Computed values

According to r²SCAN+rVV10, without spin-orbit coupling, at 300 K, AgAl<sub>3</sub>As<sub>2</sub>Te<sub>2</sub> (P-4m2, No. 115) has a density-of-states mass of the electrons of 0.71 mₑ and a density-of-states mass of the holes of 4.14 mₑ.

According to an independent-particle absorption spectrum (r²SCAN, shifted to HSE06's gap), Ta2O5 (Pmmn) (gap: HSE06, wavelength: 589, thickness: 500) has a computed height of the onset of absorption above the band gap of 0.95 eV, a refractive index at 589 nm of 2.13 and a birefringence at 589 nm of 0.284. Measurements on Ta2O5 (phase not stated) find a refractive index of 2.28 (at 400 nm).

According to r²SCAN+U with independent particles and HSE06's gap, at long wavelengths, TiV<sub>2</sub>O<sub>4</sub> (Fd-3m, No. 227) (gap: HSE06, wavelength: 589, thickness: 30) has a long-wave refractive index by independent particles of 2.48 and a long-wave birefringence by independent particles of 0.011.

According to r²SCAN, a (101)-oriented ScCrC<sub>2</sub> surface (Pmmn, No. 59) has a work function of 3.40 eV.

According to PBEsol, half-Heusler MgPtSb has a bulk modulus of 102 GPa.

According to r²SCAN+rVV10, MgSnN2 (Pna21) has a computed band gap of 1.57 eV. Experimentally, MgSnN2 (alloy, Fm-3m) has a band gap of 2.3 eV.

According to r²SCAN, harmonic, Hf4NbGe4 (Pnma) has a root-mean-square displacement of Ge along one axis at 298 K by r2SCAN of 0.0676 Å.

According to r²SCAN, Ta<sub>6</sub>W<sub>3</sub>Re (P2<sub>1</sub>/m, No. 11) has a shear modulus of 75 GPa and a Young's modulus of 206 GPa.

According to HSE06, Al<sub>2</sub>GeSe (I-42d, No. 122) has a computed least direct gap of 2.00 eV.

At the r²SCAN, for the best-conducting or the mean polarisation level, Sr<sub>2</sub>Au<sub>3</sub>Bi (Fmmm, No. 69) (remark: above a zero of ε1 at 0.55 eV that is too damped to count) shows an energy of the lowest plasmon for the best-conducting or the mean polarisation of 9.09 eV.

According to r²SCAN, the (20-25) surface of Sc2Ni3Be (R-3m) (no spin) has a surface energy of 1.84 J/m2.

According to Boltzmann equation in r²SCAN, SrCa(O2)2 (C2) has a share of the lattice thermal conductivity that is tunnelling between modes in r2SCAN at 300 K of 3.65 %, a ratio of the best direction's lattice thermal conductivity to the worst's at 300 K by the Boltzmann equation in r2SCAN of 1.22, a lattice thermal conductivity in its worst direction at 300 K by the Boltzmann equation in r2SCAN of 4.94 W/(m K), a mean width of the phonons, as a share of their frequency, in r2SCAN at 300 K of 2.0 % and a mean lattice thermal conductivity at 300 K by the Boltzmann equation in r2SCAN of 5.50 W/(m K).

According to r²SCAN, the (001) surface of alpha'-Sr2SiO4 (Pnma) has a surface energy of 0.84 J/m2.

According to Boltzmann equation in r²SCAN, Sc2IrO6 (P42/mnm) has a share of the lattice thermal conductivity that is tunnelling between modes in r2SCAN at 300 K of 2.52 % and a mean width of the phonons, as a share of their frequency, in r2SCAN at 300 K of 1.6 %.

According to r²SCAN, Rb<sub>3</sub>AlO<sub>3</sub> (C2/m, No. 12) has a lattice thermal conductivity in its best direction at 300 K by the Boltzmann equation in r2SCAN of 1.38 W/(m K).

At the r²SCAN+rVV10 level, RbSH (P2<sub>1</sub>/m, No. 11) shows a magnetic moment of 0.00 μB/atom.